{"compound": "LaB6", "space_group": "Pm-3m, #221", "system": "(001) plane strained biaxially by -1.6%", "method": "PBE", "density of states within about 0.2 eV of the Fermi level [states/eV per atom]": 0.128, "energy relative to the unstrained cell [meV/atom]": 8.561, "mean in-plane stress, positive in tension [GPa]": -8.497}
{"compound": "LiLu", "space_group": "Pm-3m, #221", "method": "PET-MAD-S 1.6 (machine-learned potential)", "bulk modulus [GPa]": 51}
{"compound": "antifluorite Li2Se", "method": "HSE06", "theoretical smallest direct gap [eV]": 4.458}
{"compound": "fcc Li", "measured": "volume 21.35 Å³/atom (diffraction)", "method": "PW91", "volume [Å³/atom]": 20.3}